compound	symmetry	case	expt.	theory	calculated band gap E$_g$ [eV]
Ag$_6$InSn	P4/mmm	(001) in-plane biaxial strain of +1.5%	-	DFT (PBEsol)	0.00
HfSnO$_4$	R-3m	-	-	HSE06@PBE	3.84
Cu$_3$N	Pm-3m	-	band gap 1.75 eV	DFT (r2SCAN)	0.27
CaSn$_2$ZnO$_4$	I4mm	(001) in-plane biaxial strain of +2%	-	vdW-DF-C09	1.43
Mo4Se7S	-	sheet	-	PBE0@PBE	2.72
BaMoP2O8	C2/m	+2% uniaxial strain along [001], other dimensions held	-	DFT-LDA	0.00
β′-AgZn	Pm-3m	+1.5% shear deformation between [001] and [110]	unstrained AgZn (phase not stated): band gap 0 eV (metallic, no gap)	PW91	0.00
chalcopyrite MgSiN$_2$	I-42d	+0.5% strain applied along the [001] axis	unstrained MgSiN2 (wurtzite-type superstructure, orthorhombic, Pna21): band gap 5.6 eV (powder, X-ray absorption and emission spectroscopy)	revPBE	3.48